DFT results

tungsten dioxide [P4_2/mnm], keeping the RuO2 lattice; AM05; calculated band-gap energy: 0.00 eV
InAsN2 [P-4m2]; PBEsol; average DOS within approximately ±0.2 eV of the Fermi level: 0.249 states/eV per atom; average vF: 6.350 10⁵ m/s
GaB2As3 [Imm2], +1% biaxial strain parallel to (001), zero out-of-plane strain; PBE; hole effective mass (harmonic mean over directions): 0.195 m0; ΔE vs. the undeformed cell: 2.472 meV/atom; average of the two in-plane principal stresses (tension taken as positive): 2.315 GPa
Au2GeP2 [Cmcm]; PBE (remark: without LO-TO splitting); ω_max(Γ): 543 cm^-1
TaSbS5 [I4mm]; SevenNet-l3i5 (machine-learned potential); V/N: 39.1 Å3/atom
LiLa2TaO6 [P21/c], -1% biaxial strain in the (001) plane; PBEsol (remark: doubtful); hole effective mass (harmonic mean over directions): 1.473 m0
GaAl2Sb3 [P3m1]; GW (G0W0 from PBE); calculated band-gap energy: 1.03 eV
MoSi [Cmmm]; PBEsol; V/N: 14.2 Å3/atom
Zn7S4Se3 [R3m], ordered R3m structure with 14% unlike-atom pairs; PET-MAD-S 1.6 (machine-learned potential); V/N: 20.9 Å3/atom
In3GaN4 [Cc]; PBEsol (remark: doubtful: it relaxed to a cell whose proportions differ from the given one's by over 8%); relative energy vs. the Cm ordering with 42% heteroatomic pairs: -7.123 meV/atom
PdSe2 [Pa-3], started as pyrite; rVV10; V/N: 21.2 Å3/atom [measured: PdSe2 (Pbca): volume = 21.20 Å³/atom (diffraction)]
Sn2C3 [R3m]; LDA (remark: doubtful: it includes the strain energy of another functional's geometry); ΔHf: 1.34 eV/atom
GaBAsP [R3m], ε_[1-100] = +0.75%, uniaxial; r2SCAN+rVV10; calculated lowest direct bandgap: 1.385 eV
WSiC2 [P3m1]; PBE; V/N: 11.6 Å3/atom
indium monosulfide [P-6m2], +3% biaxial strain parallel to (0001), zero out-of-plane strain; PBE+D3(BJ); calculated band-gap energy: 0.34 eV [measured: unstrained InS (β, orthorhombic, Pnnm): band gap = 2.07 eV (indirect)]
alpha-ZrSi [Pnma], +1.5% biaxial strain in the (010) plane, other dimensions held; PBE; average DOS within approximately ±0.2 eV of the Fermi level: 0.284 states/eV per atom; ΔE vs. the undeformed cell: 8.061 meV/atom; average of the two in-plane principal stresses (tension taken as positive): 4.693 GPa
Zn2GaAl3O8 [R-3m]; MACE-MPA-0 (machine-learned potential); B0: 184 GPa
La3YO6 [Pm], (001) in-plane biaxial strain of -0.5%; BLYP; ΔE vs. the undeformed cell: 0.211 meV/atom; average of the two in-plane principal stresses (tension taken as positive): -0.417 GPa
Cu2NiSn [Amm2], (001) in-plane biaxial strain of +2%; PW91; average DOS within approximately ±0.2 eV of the Fermi level: 0.431 states/eV per atom
Ag6SiWO8 [R3]; PET-OMat-S (machine-learned potential) (remark: without LO-TO splitting); ω_max(Γ): 854 cm^-1
Hf3TiS8, sheet, -1% biaxial strain in its plane; MACE-MPA-0+D3(BJ) (machine-learned potential); ΔE vs. the undeformed cell: 2.552 meV/atom; mean in-plane stress (σxx + σyy)/2 (negative in compression): -1.147 N/m
LaLuTa2O8 [C2], +2% biaxial strain parallel to (001), zero out-of-plane strain; HSE06@PBE; calculated lowest direct bandgap: 5.994 eV
ScCu2 [I4/mmm]; PBEsol (remark: without LO-TO splitting); ω_max(Γ): 266 cm^-1
hexagonal boron nitride, initialized in the P63/mmc phase; rev-vdW-DF2; calculated lowest direct bandgap: 3.517 eV [measured: BN (hexagonal (h-BN), P63/mmc): smallest direct gap = 6.45 eV (film, doped, 300 K, photocurrent excitation spectroscopy)]